HfSeTe (space group P3m1) was studied in r2SCAN+rVV10, where its length of lattice vector a equals 3.863 Å, its lattice parameter c equals 6.510 Å, its ρ_calc equals 7.600 g/cc, its mean NN distance equals 2.740 Å, its shortest Hf–X distance (X in the first shell) equals 2.668 Å and its longest Hf bond length in the first coordination shell equals 2.884 Å.
Ni2Si2Zr (space group I4/mmm) ((001) biaxial strain, ε = +1.2%) was studied in r²SCAN, where its length of lattice vector a equals 3.796 Å, its lattice parameter c equals 9.528 Å, its ρ_calc equals 6.406 g/cc, its mean NN distance equals 2.389 Å, its shortest Zr–X distance (X in the first shell) equals 2.925 Å and its longest Zr bond length in the first coordination shell equals 3.046 Å. In the lab, unstrained Ni2Si2Zr (I4/mmm) shows a = 3.75, c = 9.68 Å (diffraction).
Within r²SCAN, CrTi2 (space group Cmcm) is found to have a length of lattice vector a of 3.068 Å, a cell parameter along the b axis of 12.82 Å, a lattice parameter c of 4.594 Å, a ρ_calc of 5.430 g/cc, a mean NN distance of 2.455 Å and a shortest Cr–X distance (X in the first shell) of 2.450 Å.
Within HSE06, GaMoO4F (space group P4/nmm) (at 4 GPa) is found to have a length of lattice vector a of 6.714 Å, a lattice parameter c of 3.935 Å, a ρ_calc of 4.656 g/cc, a mean NN distance of 1.795 Å, a shortest Mo–X distance (X in the first shell) of 1.744 Å and a longest Mo bond length in the first coordination shell of 1.744 Å.
Within r2SCAN+rVV10, CaI6MgTl2 (space group Pm) is found to have a length of lattice vector a of 9.041 Å, a cell parameter along the b axis of 4.454 Å, a lattice parameter c of 9.720 Å, a ρ_calc of 5.277 g/cc, a mean NN distance of 3.056 Å and an interaxial angle β in the conventional cell of 96.99 degrees.
CdO3Sr2 (space group I4/mmm) was studied in GGA-PBEsol, where its length of lattice vector a equals 3.556 Å, its lattice parameter c equals 14.73 Å, its ρ_calc equals 5.987 g/cc, its mean NN distance equals 2.362 Å, its shortest Cd–X distance (X in the first shell) equals 2.359 Å and its longest Cd bond length in the first coordination shell equals 2.514 Å.
Within r²SCAN, ScRhPt2 (space group P4/mmm) is found to have a length of lattice vector a of 3.925 Å, a lattice parameter c of 3.997 Å, a ρ_calc of 14.51 g/cc, a mean NN distance of 2.776 Å, a shortest Pt–X distance (X in the first shell) of 2.776 Å and a longest Pt bond length in the first coordination shell of 2.801 Å.
Within r²SCAN, CdNi4Sc (space group F-43m) is found to have a length of lattice vector a of 6.812 Å, a ρ_calc of 8.241 g/cc and a mean NN distance of 2.541 Å.
Ca2CoLa4Ni3 (space group Cm) ((001) biaxial strain, ε = +2%) was studied in r²SCAN, where its length of lattice vector a equals 8.287 Å, its cell parameter along the b axis equals 7.905 Å, its lattice parameter c equals 8.489 Å, its ρ_calc equals 5.362 g/cc, its mean NN distance equals 2.868 Å and its shortest Ca–X distance (X in the first shell) equals 3.313 Å.
CaF2Sr (space group R-3m) was studied in r²SCAN, where its length of lattice vector a equals 3.986 Å, its lattice parameter c equals 19.47 Å, its ρ_calc equals 3.081 g/cc and its mean NN distance equals 2.439 Å.
Within r2SCAN+D3(BJ), Mo3S4Te4Ti (space group P3m1) is found to have a length of lattice vector a of 3.382 Å, a lattice parameter c of 26.36 Å, a ρ_calc of 6.197 g/cc, a mean NN distance of 2.546 Å, a shortest S–X distance (X in the first shell) of 2.374 Å and a longest S bond length in the first coordination shell of 2.458 Å.
BeTe2Zn (space group P3m1) was studied in r²SCAN, where its length of lattice vector a equals 4.149 Å, its lattice parameter c equals 6.869 Å, its ρ_calc equals 5.345 g/cc, its mean NN distance equals 2.507 Å, its shortest Te–X distance (X in the first shell) equals 2.457 Å and its longest Te bond length in the first coordination shell equals 2.632 Å.
Heusler Cu2InZr (P = 6 GPa) was studied in GGA-PBEsol, where its length of lattice vector a equals 6.260 Å, its ρ_calc equals 9.021 g/cc, its mean NN distance equals 2.711 Å, its shortest Zr–X distance (X in the first shell) equals 2.711 Å, its longest Zr bond length in the first coordination shell equals 2.711 Å and its volumetric strain equals -4.028 %. Measurements on Cu2InZr (Fm-3m) at ambient pressure find a = 6.37 Å (diffraction).
AsGeLa2Pd2 (space group P-6m2) (P = 2 GPa) was studied in r²SCAN, where its length of lattice vector a equals 4.349 Å, its lattice parameter c equals 8.190 Å, its ρ_calc equals 7.899 g/cc and its mean NN distance equals 2.750 Å.
Cd2Hg2MgTe5 (space group R3m) ((0001) biaxial strain, ε = +2%) was studied in r²SCAN, where its length of lattice vector a equals 4.728 Å, its lattice parameter c equals 55.63 Å, its ρ_calc equals 5.959 g/cc, its mean NN distance equals 2.842 Å, its shortest Te–X distance (X in the first shell) equals 2.807 Å and its longest Te bond length in the first coordination shell equals 2.874 Å.
wurtzite CdSe (space group P63mc) was studied in r²SCAN, where its length of lattice vector a equals 4.340 Å, its lattice parameter c equals 7.077 Å, its ρ_calc equals 5.505 g/cc, its mean NN distance equals 2.655 Å, its shortest Cd–X distance (X in the first shell) equals 2.655 Å and its longest Cd bond length in the first coordination shell equals 2.660 Å. In the lab, CdSe (P63mc) shows a = 6.05 Å and a density of 5.6738 g/cm³ (cadmoselite, X-ray density).
CdTe4Zn3 (space group P-4m2) ((001) biaxial strain, ε = -1.6%) was studied in r²SCAN, where its length of lattice vector a equals 4.320 Å, its lattice parameter c equals 12.74 Å, its ρ_calc equals 5.721 g/cc, its mean NN distance equals 2.664 Å, its shortest Cd–X distance (X in the first shell) equals 2.805 Å and its longest Cd bond length in the first coordination shell equals 2.805 Å.
Within r²SCAN, PtWZr6 (space group I4/mmm) is found to have a length of lattice vector a of 4.712 Å, a lattice parameter c of 14.95 Å, a ρ_calc of 9.270 g/cc, a mean NN distance of 2.928 Å, a shortest Zr–X distance (X in the first shell) of 2.878 Å and a longest Zr bond length in the first coordination shell of 3.842 Å.
Within r²SCAN, Be2Se3TeZn2 (space group R3m) is found to have a length of lattice vector a of 3.917 Å, a lattice parameter c of 38.59 Å, a ρ_calc of 4.986 g/cc and a mean NN distance of 2.330 Å.
BaAg2SiS4 (space group I222) was studied in r²SCAN, where its length of lattice vector a equals 6.691 Å, its cell parameter along the b axis equals 6.918 Å, its lattice parameter c equals 8.013 Å, its ρ_calc equals 4.561 g/cc and its mean NN distance equals 2.370 Å.
Within r²SCAN, Nb2Co (space group I4/mcm) is found to have a length of lattice vector a of 6.078 Å, a lattice parameter c of 5.000 Å, a ρ_calc of 8.800 g/cc and a mean NN distance of 2.569 Å.
Al4As2PSb (space group P-42m) (+1.2% axial strain in the [110] direction) was studied in r²SCAN, where its length of lattice vector a equals 5.787 Å, its lattice parameter c equals 5.716 Å, its ρ_calc equals 3.562 g/cc, its mean NN distance equals 2.457 Å, its shortest Al–X distance (X in the first shell) equals 2.417 Å and its longest Al bond length in the first coordination shell equals 2.606 Å.
LaAuGa2 (space group R-3m) (+1.5% biaxial strain in the (0001) plane) was studied in r²SCAN, where its length of lattice vector a equals 4.420 Å, its lattice parameter c equals 15.97 Å, its ρ_calc equals 8.759 g/cc, its mean NN distance equals 2.794 Å, its shortest Ga–X distance (X in the first shell) equals 2.668 Å and its longest Ga bond length in the first coordination shell equals 3.439 Å.
Within GGA-PBEsol, Sc2ZrO (space group P63/mmc) is found to have a length of lattice vector a of 3.146 Å, a lattice parameter c of 15.68 Å, a ρ_calc of 4.870 g/cc and a mean NN distance of 2.448 Å.
BrI2Lu (space group P21/m) was studied in r2SCAN+D3(BJ), where its length of lattice vector a equals 8.205 Å, its cell parameter along the b axis equals 3.916 Å, its lattice parameter c equals 9.812 Å, its ρ_calc equals 5.734 g/cc, its mean NN distance equals 2.935 Å and its interaxial angle β in the conventional cell equals 110.8 degrees.
Within r²SCAN, Ba2HfN4Zr (space group I-4) is found to have a length of lattice vector a of 5.980 Å, a lattice parameter c of 8.630 Å, a ρ_calc of 6.461 g/cc and a mean NN distance of 2.235 Å.
ZrAgAl (space group P-6m2) (-1.5% uniaxial strain along [0001]) was studied in r²SCAN, where its length of lattice vector a equals 4.524 Å, its lattice parameter c equals 3.138 Å, its ρ_calc equals 6.750 g/cc, its mean NN distance equals 2.757 Å, its shortest Ag–X distance (X in the first shell) equals 2.612 Å and its longest Ag bond length in the first coordination shell equals 2.612 Å.
Mg3O5Zn2 (space group C2/m) ((010) biaxial strain, ε = -0.75%) was studied in HSE06, where its length of lattice vector a equals 9.854 Å, its cell parameter along the b axis equals 3.007 Å, its lattice parameter c equals 7.270 Å, its ρ_calc equals 5.026 g/cc, its mean NN distance equals 2.092 Å and its shortest Mg–X distance (X in the first shell) equals 2.080 Å.
Within r²SCAN, Cs2S4ScY (space group P-3m1) is found to have a length of lattice vector a of 3.987 Å, a lattice parameter c of 16.01 Å, a ρ_calc of 3.978 g/cc and a mean NN distance of 2.894 Å.
Within r²SCAN, ScNi3B2 (space group P6/mmm) is found to have a length of lattice vector a of 4.804 Å, a lattice parameter c of 3.092 Å, a ρ_calc of 6.521 g/cc, a mean NN distance of 2.193 Å and an average distance from Ni to its 4 nearest neighbors of 2.077 Å.
O2Te (space group P212121) was studied in r²SCAN, where its length of lattice vector a equals 4.407 Å, its lattice parameter c equals 8.762 Å, its ρ_calc equals 5.636 g/cc and its mean NN distance equals 1.875 Å. As measured, it has a = 4.351, b = 4.898, c = 8.576 Å (diffraction, on the paper's own axes). As measured, O2Te (phase not stated) has a density of 5.91 g/cm³ (one of two forms listed, form not named).
alpha-N3Rb (space group I4/mcm) was studied in r²SCAN, where its length of lattice vector a equals 6.313 Å, its lattice parameter c equals 7.481 Å, its ρ_calc equals 2.840 g/cc, its mean NN distance equals 1.657 Å and its average N nearest-neighbor distance equals 1.177 Å. In the lab, it shows a = 6.36 Å (tetragonal) and a density of 2.787 g/cm³ (tetragonal F5_2).